formula & symmetry & system & method & remark & result & experimental value \\
\hline
Ba2SrNSb & P4/mmm & - & DFT (r2SCAN) & - & heat of formation -1.04 eV/atom & - \\
HfZrS4 & P2/m & -1.6% biaxial strain in the (001) plane & r²SCAN+D3(BJ) & - & energy difference ΔE with respect to the unstrained lattice 3.920 meV/atom; mean in-plane stress σ∥ (positive = tensile) -1.705 GPa & - \\
Y3MoRu4 & P4/mmm & - & DFT (r2SCAN) & - & phonon resistivity ρph perpendicular to c at T = 300 K 17.33 μΩ cm; c-axis resistivity due to electron-phonon scattering at 300 K 98.09 μΩ cm; λe-ph 0.536; conduction-electron mean free path at 300 K 10.77 nm & - \\
CaTe & Pmmn & - & PET-OMat-S (machine-learned potential) & - & cell volume per atom 48.4 Å^3/atom & CaTe (Fm-3m): volume 31.93 Å³/atom (diffraction) \\
AgCu2InSe4 & I-42m & - & PET-MAD-S 1.6 (machine-learned potential) & without LO-TO splitting & highest optical phonon frequency at Γ 210 cm-1 & - \\
InGaTeS5 & P1 & - & hybrid DFT (HSE06) & without LO-TO splitting & highest optical phonon frequency at Γ 391 cm-1 & - \\
Ni3PtAl8 & Pm-3m & - & SevenNet-0 (machine-learned potential) & - & K0 115 GPa & - \\
CaLa2O4 & Fd-3m & - & DFT (PBEsol) & - & softest optical mode frequency at q = 0 (negative if unstable) 47.90 cm-1; relative permittivity εr (electronic contribution, averaged over directions) 3.929; n_avg (long-wavelength limit, mean over directions) 1.982; optical anisotropy Δn (ne − no) 0.000 & - \\
B2 RuAl & - & -3.6% uniaxial strain along [001] & DFT-LDA & - & D(E) averaged from about 0.2 eV below to about 0.2 eV above EF 0.747 states/eV per atom; Fermi-surface average of vF 5.849 10⁵ m/s & - \\
Nb4Si3GeSe4 & I-42m & - & DFT-LDA & - & D(E) averaged from about 0.4 eV below to about 0.4 eV above EF 0.462 states/eV per atom & - \\
TiAgGa & P4/nmm & - & DFT (PBEsol) & - & cell volume per atom 16.0 Å^3/atom & - \\
GdZnAsO & R-3m & - & SevenNet-0 (machine-learned potential) & - & G_Hill 28.15 GPa; isotropic Young's modulus in the Voigt–Reuss–Hill (VRH) scheme 75.54 GPa; single-crystal elastic constant C11 127.6 GPa; single-crystal elastic constant C12 57.69 GPa; single-crystal elastic constant C13 54.60 GPa; single-crystal elastic constant C33 127.4 GPa & - \\
CsVSe3 & C222_1 & - & PET-OMat-S (machine-learned potential) & - & cell volume per atom 31.0 Å^3/atom & - \\
VGaF6 & R-3 & +2.25% biaxial strain in the (0001) plane & TM & - & largest local magnetic moment (spin contribution) 1.830 μB; energy difference ΔE with respect to the unstrained lattice 0.508 meV/atom; mean in-plane stress σ∥ (positive = tensile) 1.186 GPa & - \\
Be2C3 & Pnnm & +1.2% uniaxial strain along [010] & DFT (r2SCAN) & - & first-shell Be bond distance (max.) 2.364 angstrom; ⟨ε⊥⟩ -0.245 % & - \\
GaAsSe4 & P-42c & - & PET-OMat-S+D3(BJ) (machine-learned potential) & - & K0 18 GPa & - \\
RbK3Na2P2 & P3m1 & - & hybrid DFT (HSE06) & - & calculated band gap 0.91 eV & - \\
LiIn2AsS2 & I-4m2 & - & LAK & - & calculated minimum vertical band gap 1.498 eV & - \\
InSn & P4/mmm & +2% uniaxial strain along [100] & hybrid DFT (HSE06) & doubtful: the k-mesh, or the interpolation on it, may be too coarse & energy difference ΔE with respect to the unstrained lattice 2.702 meV/atom; applied uniaxial stress (σ > 0 for tension) 1.411 GPa & - \\
YFe2Ga2C & P4/mmm & - & r²SCAN+rVV10 & doubtful: it includes the strain energy of another functional's geometry & heat of formation -0.25 eV/atom & - \\
InAl3P2Sb2 & C2 & - & DFT-LDA & - & cell volume per atom 24.9 Å^3/atom & - \\
LaRuGe3 & I4mm & - & PET-OMat-S (machine-learned potential) & - & heat of formation -0.62 eV/atom & - \\
Cd3Al3Sb3SO2 & Cm & - & AM05 & - & calculated band gap 0.00 eV & - \\
Y2ZrN3 & I4/mmm & - & TPSS & - & D(E) averaged from about 0.2 eV below to about 0.2 eV above EF 0.187 states/eV per atom & - \\
W2B & I4/mcm & +4.5% uniaxial strain along [100], other dimensions held & DFT (PBEsol) & - & softest optical mode frequency at q = 0 (negative if unstable) -77.79 cm-1 & - \\
In2SiS & R-3m & - & hybrid DFT (HSE06) & - & softest optical mode frequency at q = 0 (negative if unstable) 63.27 cm-1 & - \\
PbCdSnSe3 & P3m1 & on the lattice of PbCdSnS3 & hybrid DFT (HSE06) & doubtful & calculated minimum vertical band gap 0.428 eV & - \\
InGaAlP3 & Imm2 & - & DFT-LDA & - & cell volume per atom 21.4 Å^3/atom & - \\
InAg4Sn & C2/m & on the lattice of AuAg4Sn & WC & - & D(E) averaged from about 0.2 eV below to about 0.2 eV above EF 0.293 states/eV per atom & - \\
Mg4GeS5 & I4 & - & PET-MAD-S 1.6 (machine-learned potential) & - & heat of formation -1.39 eV/atom & - \\
Na2InPS4 & I-42m & - & hybrid DFT (HSE06) & - & calculated minimum vertical band gap 3.223 eV; directionally averaged hole effective mass (harmonic mean) 1.285 m0 & - \\
LiYPdSi & F-43m & - & DFT (r2SCAN) & - & mean phonon thermal conductivity κph at a temperature of 300 K 2.609 W/(m·K); average lattice thermal conductivity of the isotopically pure crystal at 300 K 2.659 W/(m·K) & - \\